{"compound": "NaMgLaTeO6", "space_group": "P21/m", "method": "PBEsol", "strong-absorption onset (α = 10 μm⁻¹) [eV]": 3.955, "R(589 nm) [%]": 12.70, "index of refraction n for 589 nm light": 2.107, "absorption index k at 589 nm": 0.000, "index of refraction n for 193 nm light": 2.461, "absorption index k at 193 nm": 0.479}
{"compound": "Al4C3 (tetraaluminium tricarbide)", "space_group": "C2/m", "method": "LDA", "strong-absorption onset (α = 10 μm⁻¹) [eV]": 3.324, "R(589 nm) [%]": 26.34, "index of refraction n for 589 nm light": 3.108, "absorption index k at 589 nm": 0.009, "index of refraction n for 193 nm light": 2.355, "absorption index k at 193 nm": 1.993, "experiment": "Al4C3 (hexagonal, R-3m): refractive index = 2.7 (at 589 nm)"}
{"compound": "Zn2HfO4", "space_group": "Pbam", "method": "r2SCAN", "strong-absorption onset (α = 10 μm⁻¹) [eV]": 4.727, "R(589 nm) [%]": 12.39, "index of refraction n for 589 nm light": 2.087, "absorption index k at 589 nm": 0.000, "index of refraction n for 193 nm light": 2.759, "absorption index k at 193 nm": 1.304}
{"compound": "Ca8BiSbTe4Br2", "space_group": "C222", "method": "sX-LDA", "strong-absorption onset (α = 10 μm⁻¹) [eV]": 2.333, "R(589 nm) [%]": 25.57, "index of refraction n for 589 nm light": 3.025, "absorption index k at 589 nm": 0.237, "index of refraction n for 193 nm light": 1.651, "absorption index k at 193 nm": 1.846}
{"compound": "Se2O", "space_group": "C2", "method": "M06-2X", "strong-absorption onset (α = 10 μm⁻¹) [eV]": 5.148, "R(589 nm) [%]": 21.03, "absorption index k at 589 nm": 0.000, "index of refraction n for 193 nm light": 3.430, "absorption index k at 193 nm": 2.199}
{"compound": "PbTi3O7", "space_group": "P2_1/m", "method": "HSE06", "strong-absorption onset (α = 10 μm⁻¹) [eV]": 4.310, "R(589 nm) [%]": 17.08, "index of refraction n for 589 nm light": 2.409, "absorption index k at 589 nm": 0.000, "index of refraction n for 193 nm light": 2.252, "absorption index k at 193 nm": 1.461}
{"compound": "cubic boron monoarsenide", "space_group": "F-43m", "method": "GW (G₀W₀@HSE06)", "strong-absorption onset (α = 10 μm⁻¹) [eV]": 4.107, "R(589 nm) [%]": 25.75, "index of refraction n for 589 nm light": 3.061, "absorption index k at 589 nm": 0.000, "index of refraction n for 193 nm light": 5.122, "absorption index k at 193 nm": 2.472, "experiment": "refractive index = 3.29 (at 657 nm, Fabry-Perot interference)"}
{"compound": "ordered MgAs0.5Sb1.5", "space_group": "Cmc2_1", "method": "HSE12s", "strong-absorption onset (α = 10 μm⁻¹) [eV]": 1.091, "R(589 nm) [%]": 31.06, "index of refraction n for 589 nm light": 2.921, "absorption index k at 589 nm": 1.254, "index of refraction n for 193 nm light": 1.409, "absorption index k at 193 nm": 2.210}
{"compound": "CdSnO3 (cadmium metastannate)", "space_group": "R-3c", "method": "DD-r2SCANH", "strong-absorption onset (α = 10 μm⁻¹) [eV]": 4.381, "R(589 nm) [%]": 10.64, "index of refraction n for 589 nm light": 1.968, "absorption index k at 589 nm": 0.000, "index of refraction n for 193 nm light": 2.129, "absorption index k at 193 nm": 0.391}
{"compound": "Ca4H3F5", "space_group": "P-43m", "method": "r2SCAN0", "strong-absorption onset (α = 10 μm⁻¹) [eV]": 7.743, "R(589 nm) [%]": 4.480, "index of refraction n for 589 nm light": 1.537, "absorption index k at 589 nm": 0.000, "index of refraction n for 193 nm light": 1.728, "absorption index k at 193 nm": 0.000}
{"compound": "pyrite-type SiN2", "method": "HSE06", "strong-absorption onset (α = 10 μm⁻¹) [eV]": 7.877, "R(589 nm) [%]": 13.68, "index of refraction n for 589 nm light": 2.174, "absorption index k at 589 nm": 0.000, "index of refraction n for 193 nm light": 2.480, "absorption index k at 193 nm": 0.000}
{"compound": "MgSbSe3", "space_group": "R-3", "method": "rev-vdW-DF2", "strong-absorption onset (α = 10 μm⁻¹) [eV]": 1.181, "R(589 nm) [%]": 31.55, "index of refraction n for 589 nm light": 2.549, "absorption index k at 589 nm": 1.517, "index of refraction n for 193 nm light": 1.835, "absorption index k at 193 nm": 2.002}